First-principles data

## 2H-WSe2 in P63/mmc
GFN1-xTB (tight binding) results
remark: without LO-TO splitting
highest zone-center phonon frequency: 311 cm-1
experiment: highest zone-centre phonon = 310 cm⁻¹ (resonant Raman scattering)

## Rb2GeSe3 in C2/m
PBEsol results
mean electron effective mass: 0.94 m_e

## RbAuC₂N₂ in R3̄
HSE06@PBE results
calculated smallest direct gap: 4.250 eV

## Au
PBE+D3 results
elastic constant C44: 30.92 GPa
Poisson's ratio (Hill average): 0.445
longitudinal speed of sound in a polycrystal: 3.048 km/s
transverse speed of sound in a polycrystal: 0.960 km/s
elastic Debye temperature: 126.1 K
experiment: C44 = 42 GPa (fcc, 298 K), Poisson's ratio = 0.44 (annealed), longitudinal speed of sound = 3240 m/s (293 K, hard-drawn), transverse speed of sound = 1200 m/s (293 K, hard drawn), Debye temperature = 165 K (fcc, 0 K, calorimetric)